Computed values

[HSE] spinel MnFe2O4 in Fd-3m: calculated min. direct gap = 1.64 eV, crystallographic density Dx = 4.97 g cm⁻³, decomposition energy (negative if stable) = -37 meV per atom [expt.: density 5.03 g/cm³ (spinel)]
[r2SCAN+rVV10] TeSe3O in P1: calculated min. direct gap = 1.60 eV
[HSE] BaMg2O3 in Immm: calculated min. direct gap = 4.93 eV, crystallographic density Dx = 4.92 g cm⁻³, decomposition energy (negative if stable) = 47 meV per atom
[HSE] K2PdS2 in Immm: calculated min. direct gap = 2.80 eV, calculated E_gap with SO coupling = 2.24 eV
[HSE] SiO2 in Pm-3m: calculated min. direct gap = 7.37 eV [expt.: SiO2 (P42/mnm): optical gap 8.75 eV (single crystal, 290 K, optical absorption threshold)]
[HSE] Na2GeSe3 in P2_1/c: calculated min. direct gap = 2.68 eV, calculated E_gap with SO coupling = 2.62 eV [expt.: band gap 2.6 eV (absorption edge in optical transmission)]
[HSE] Na2Mn2S3 in C2/c: calculated min. direct gap = 3.50 eV
[HSE] CuGaOSe in P2_1/c: calculated min. direct gap = 1.32 eV, calculated E_gap with SO coupling = 1.28 eV
[HSEsol] Mg3SeS2 in P-3m1: calculated min. direct gap = 3.91 eV, crystallographic density Dx = 3.30 g cm⁻³, decomposition energy (negative if stable) = 11 meV per atom
[HSE] LiAlO2 in I-42d: calculated min. direct gap = 7.16 eV, crystallographic density Dx = 2.72 g cm⁻³, decomposition energy (negative if stable) = 24 meV per atom [expt.: LiAlO2 (phase not stated): density 2.615 g/cm³]
[HSE] Rb3K3Zn4Sn3Se13 in R3m: calculated min. direct gap = 2.44 eV, calculated E_gap with SO coupling = 2.31 eV [expt.: Rb3K3Zn4Sn3Se13 (trigonal): band gap 2.6 eV (single crystal)]
[r²SCAN] Zn4Se3S in R3m: calculated min. direct gap = 1.91 eV
[HSE06+D3] CdAlSbSe in R3m: calculated min. direct gap = 1.36 eV, calculated E_gap with SO coupling = 1.14 eV, crystallographic density Dx = 5.09 g cm⁻³, decomposition energy (negative if stable) = -4 meV per atom
[HSE] AgCuZnGeTe4 in I-4: calculated min. direct gap = 1.01 eV, calculated E_gap with SO coupling = 0.74 eV
[HSE] In2Ga3P3S3 in Pmm2: calculated min. direct gap = 2.16 eV, calculated E_gap with SO coupling = 2.16 eV
[HSE] KZnSb in P6_3/mmc: calculated min. direct gap = 1.42 eV
[r²SCAN] LaHfF7 in P21: calculated min. direct gap = 7.38 eV
[HSE] Pb15CoTe24 in P1: calculated min. direct gap = 1.04 eV
[rev-vdW-DF2] ZrGeTe4 in Cmc2_1: calculated min. direct gap = 0.26 eV
[HSE] AgCu2AsTe4 in I-42m: calculated min. direct gap = 0.30 eV, calculated E_gap with SO coupling = 0.07 eV, crystallographic density Dx = 6.04 g cm⁻³, decomposition energy (negative if stable) = -1 meV per atom
[HSE] LaYTe3 in Cmcm: calculated min. direct gap = 1.08 eV, crystallographic density Dx = 6.00 g cm⁻³, decomposition energy (negative if stable) = 12 meV per atom
[HSE] In3GaSb4 in P-43m: calculated min. direct gap = 0.31 eV, crystallographic density Dx = 5.59 g cm⁻³, decomposition energy (negative if stable) = 12 meV per atom
[HSE] MgHfF6 in Fm-3m: calculated min. direct gap = 9.73 eV
[HSE] CeHf3O8 in P1: calculated min. direct gap = 3.73 eV, calculated E_gap with SO coupling = 3.54 eV